## Hf2Ta2C3(10-17) slab (No. 166)
r2SCAN results
surface energy per unit area: 2.13 J/m²

## SrCa2Rh6P6 (No. 71)
r2SCAN results
volumetric mass density: 6.36 g/cm³
signed distance to the hull of all other phases (positive above): 72 meV per atom
cohesive energy of the solid: 4.96 eV per atom
electronic DOS g(E_F): 0.56 per eV per atom

## copper metasilicate (No. 51)
spin-polarised G0W0 from HSE06 results
HSE06+G0W0 offset of the lowest empty d level above the conduction band minimum: 0.00 eV

## lithium chloride(10-10) slab (No. 186)
r2SCAN results
ionisation energy: 7.81 eV

## calcium tungstate (No. 13)
r2SCAN results
volumetric mass density: 6.27 g/cm³
signed distance to the hull of all other phases (positive above): 33 meV per atom
cohesive energy of the solid: 6.41 eV per atom
experiment: CaWO4 (scheelite, I41/a): density = 6 g/cm³ (specific gravity of mineral)

## barium triselenide (No. 113)
HSE06 results
computed bandgap: 1.91 eV
experiment: band gap = 1.6 eV (powder, optical absorption edge)

## Sr9Ag2Cd4O14 (No. 12)
DD-r²SCANH with spin-orbit coupling results
computed bandgap: 3.71 eV

## Ag2Ga2Se3S (No. 5)
HSE06 results
computed lowest direct bandgap: 1.65 eV
computed band gap including spin-orbit coupling: 1.61 eV